Sc2AlGaW2O12 [P-3]; DD-RSH-CAM; theoretical band gap: 4.79 eV
TlVF₆ [R-3m, No. 166]; r²SCAN; lowest zone-center optical phonon frequency (negative if imaginary): -40.94 cm^-1
ordered GaTe₀.₅Se₀.₅ [R3m, No. 160]; rev-vdW-DF2; GH: 16.66 GPa; VRH Young's modulus: 41.52 GPa; elastic constant C11: 77.35 GPa; elastic constant C12: 19.44 GPa; elastic constant C13: 11.72 GPa
TeO3 [R-3c], -1.5% biaxial strain in the (11-20) plane; r²SCAN0+SOC; theoretical smallest direct gap: 4.292 eV
NiAs-type TiS, uniaxial [1-100] strain of -2.4%; HSE; cell volume per atom: 14.3 A^3/atom; vs measured: unstrained TiS (P63/mmc): volume = 15.18 Å³/atom (diffraction)
TaS2H [R3m]; r²SCAN+D3(BJ); average electron effective mass: 0.66 m0
Si₄CGe₃ [Amm2, No. 38]; DFT-LDA; density of electronic states g(E) within roughly 0.2 eV on either side of the Fermi level: 0.074 states/eV per atom
WMoSi₃C₅ [R3m, No. 160]; LAK; density of electronic states g(E) within roughly 0.2 eV on either side of the Fermi level: 0.304 states/eV per atom